orthorhombic Ti4CN3 (Pmmm) (-1% biaxial strain in the (010) plane) was studied in GFN1-xTB (tight binding), where its cell volume per atom equals 9.3 A^3/atom.

C11b NbSi2 (I4/mmm) was studied in SCAN, where its electronic density of states near the Fermi level (within about 0.2 eV) equals 0.288 states/eV per atom and its average vF equals 7.337 10⁵ m/s.

Within GGA-PBEsol, Hf3Zr3N4O6 (Cm) (+0.75% shear strain between [001] and [100]) is found to have a ΔE vs. the undeformed cell of 0.211 meV atom⁻¹ and a τ_shear of 0.640 GPa.

Within GGA-PBE, cubic Li2NaBi (Fm-3m) is found to have a cell volume per atom of 21.7 A^3/atom.

Within GGA-PBE, tetragonal Pb2ZrTiO6 (P4mm) (-1% uniaxial strain along [100]) is found to have a cell parameter along the c axis of 9.094 Å, a ρ_calc of 7.500 g/cm³, an average distance from each atom to its closest neighbor of 2.063 Å, a shortest bond length from Zr to its first coordination sphere of 1.943 Å, a maximum first-shell Zr–neighbour separation r_max of 2.081 Å and an average transverse strain of 0.891 %.

rhombohedral Ru2NiCu (R-3m) was studied in GGA-PBE, where its electronic density of states near the Fermi level (within about 0.2 eV) equals 1.276 states/eV per atom and its average vF equals 3.161 10⁵ m/s.

cubic CsPbBr3 (Pm-3m) (-0.8% uniaxial strain along [111]) was studied in SevenNet-l3i5 (machine-learned potential), where its lowest optical phonon frequency at Γ (imaginary shown as negative) equals 13.19 cm-1.

Within rSCAN, cubic YHg (Pm-3m) (+1% biaxial strain in the (001) plane) is found to have a cell volume per atom of 25.7 A^3/atom. Measurements on unstrained YHg (Pm-3m) find a volume of 24.92 Å³/atom (diffraction).